Computed values

hexagonal HfB₂ (+1.6% [0001] uniaxial strain) was studied in MACE-MPA-0 (machine-learned potential), where its average volume per atom equals 10.1 Å³/atom. Measurements on unstrained HfB2 (P6/mmm) find a volume of 9.90 Å³/atom (diffraction).
Within DFT (PBEsol), ScInGaN3 (Cm) (-1.6% biaxial strain in the (100) plane) is found to have a theoretical VBM–CBM gap of 1.36 eV.
Within SevenNet-l3i5+D3(BJ) (machine-learned potential), PbSi5N8 (R-3m) is found to have a lowest Γ-point phonon frequency excluding acoustic modes (imaginary reported as negative) of 123.2 1/cm.
Within DFT (PBE), tetragonal ordered PbHf₀.₅Ti₀.₅O₃ (P4/mmm) (remark: doubtful) is found to have a m_h* (harmonic average over directions) of 0.463 m_e.